Q: What does DFT (PBEsol) give for Ce3In in #221?
A: The electronic density of states near the Fermi level (within about 0.2 eV) is 3.292 states/eV per atom, the average Fermi velocity is 1.244 10⁵ m/s, the spin polarization near the Fermi level is 34.01 % and the maximum local spin moment is 0.584 μ_B.

Task: estimate the DFT (PBE) result for Mn3GaN in Pm-3m.
Answer: electronic density of states near the Fermi level (within about 0.2 eV) 0.641 states/eV per atom, spin polarization near the Fermi level -27.79 % and maximum local spin moment 0.963 μ_B
In the lab, it shows an ordered moment of 2.34 μB (cubic, for Mn, 4.2 K).

Q: What does revTPSS give for GaSb in #166 (at 2 GPa)?
A: The electronic density of states near the Fermi level (within about 0.2 eV) is 0.495 states/eV per atom and the average Fermi velocity is 13.69 10⁵ m/s.

Q: What does MS2 give for Fe3Pd in #221 (remark: not the ground state)?
A: The electronic density of states near the Fermi level (within about 0.2 eV) is 0.954 states/eV per atom, the average Fermi velocity is 3.403 10⁵ m/s, the spin polarization near the Fermi level is -63.56 % and the maximum local spin moment is 2.671 μ_B.

Q: What does DFT (r2SCAN) give for Fe4Co3Ni in #65?
A: The electronic density of states near the Fermi level (within about 0.2 eV) is 0.762 states/eV per atom, the spin polarization near the Fermi level is -65.60 % and the maximum local spin moment is 3.052 μ_B.

Task: estimate the DFT (r2SCAN) result for HfSiGe2 in P-4m2.
Answer: electronic density of states near the Fermi level (within about 0.2 eV) 0.294 states/eV per atom, average Fermi velocity 3.217 10⁵ m/s, c11 94.08 GPa, c12 40.11 GPa, c13 62.86 GPa and c33 131.6 GPa

Q: What does RPBE give for SrPbNb2O6 in #121?
A: The electronic density of states near the Fermi level (within about 0.2 eV) is 0.339 states/eV per atom.

Task: estimate the DFT (PBE) result for KHgCl3 in Pm-3m (on the lattice of KCdCl3).
Answer: electronic density of states near the Fermi level (within about 0.2 eV) 0.090 states/eV per atom

Q: What does DFT (PBE) give for WMoO5 in #38?
A: The electronic density of states near the Fermi level (within about 0.2 eV) is 0.336 states/eV per atom.

Task: estimate the DFT (PBEsol) result for alpha-Sn.
Answer: electronic density of states near the Fermi level (within about 0.2 eV) 0.068 states/eV per atom, Voigt–Reuss–Hill shear modulus 22.06 GPa, Young's modulus (Voigt–Reuss–Hill average) 56.31 GPa, c11 62.39 GPa, c12 31.73 GPa and c44 28.15 GPa
Experiment gives Sn (Fd-3m) a C11 of 69 GPa (gray tin, 300 K), a C12 of 29.3 GPa (semiconducting form) and a C44 of 32 GPa (inelastic neutron scattering data). Experiment gives Sn (I41/amd) a shear modulus of 20 GPa. Experiment gives Sn (β, I41/amd) a Young's modulus of 54 GPa.

Q: What does PW91 give for Hf3TiAlSi3 in #6?
A: The electronic density of states near the Fermi level (within about 0.2 eV) is 0.421 states/eV per atom.

Task: estimate the vdW-DF2 result for a sheet of WSeTe (+6% uniaxial strain along a shortest lattice vector) (remark: doubtful).
Answer: electronic density of states near the Fermi level (within about 0.2 eV) 0.176 states/eV per atom

Task: estimate the revPBE result for La2AlAs3 in P-6m2.
Answer: electronic density of states near the Fermi level (within about 0.2 eV) 0.477 states/eV per atom

Q: What does DFT (r2SCAN) give for double perovskite Ba2CdOsO6 (at 3 GPa)?
A: The electronic density of states near the Fermi level (within about 0.2 eV) is 0.495 states/eV per atom, the spin polarization near the Fermi level is 100 % and the maximum local spin moment is 0.888 μ_B.

Q: What does DFT (r2SCAN) give for Pd2Si in I4/mmm?
A: The electronic density of states near the Fermi level (within about 0.2 eV) is 0.406 states/eV per atom and the average Fermi velocity is 7.475 10⁵ m/s.

Q: What does DFT (r2SCAN) give for MoCSi in I4mm (+1% biaxial strain in the (001) plane)?
A: The electronic density of states near the Fermi level (within about 0.2 eV) is 0.677 states/eV per atom and the average Fermi velocity is 4.400 10⁵ m/s.

Task: estimate the DFT (r2SCAN) result for Ti3Cu2Al2 in #107 (-1.5% biaxial strain in the (001) plane).
Answer: electronic density of states near the Fermi level (within about 0.2 eV) 0.658 states/eV per atom, energy difference ΔE with respect to the unstrained lattice 3.754 meV per atom and average in-plane stress (σ_xx + σ_yy)/2 (tensile > 0) -2.447 GPa

Q: What does DFT (PBEsol) give for Eu2STe in P4/mmm (remark: doubtful)?
A: The electronic density of states near the Fermi level (within about 0.2 eV) is 0.487 states/eV per atom and the spin polarization near the Fermi level is 86.29 %.

Task: estimate the AM05 result for KLaNb2O6 in #123.
Answer: electronic density of states near the Fermi level (within about 0.2 eV) 0.280 states/eV per atom

Task: estimate the DFT (LDA) result for ScB3N4 in #44 (at 3 GPa).
Answer: electronic density of states near the Fermi level (within about 0.2 eV) 0.206 states/eV per atom

Q: What does LAK give for B3AlP2Sb2 in #38 (+5.4% shear strain between [100] and [010])?
A: The electronic density of states near the Fermi level (within about 0.2 eV) is 0.138 states/eV per atom.

Task: estimate the RPBE result for MoCo2 in #227.
Answer: electronic density of states near the Fermi level (within about 0.2 eV) 1.620 states/eV per atom, spin polarization near the Fermi level -22.49 % and maximum local spin moment 0.622 μ_B

Task: estimate the DFT (r2SCAN) result for Ta2VC3 in #164.
Answer: electronic density of states near the Fermi level (within about 0.2 eV) 0.400 states/eV per atom

Task: estimate the DFT (PBEsol) result for Pb3PSb in #25.
Answer: electronic density of states near the Fermi level (within about 0.2 eV) 0.330 states/eV per atom